Within optB88-vdW, rhombohedral graphite (carbon) (R3̄m, No. 166) is found to have a volume of 8.8 Å³/atom. In experiments on it, the volume is 8.74 Å³/atom (diffraction). Within r²SCAN, Ti₄MoAl (P4/mmm, No. 123) is found to have a volume of 16.4 Å³/atom.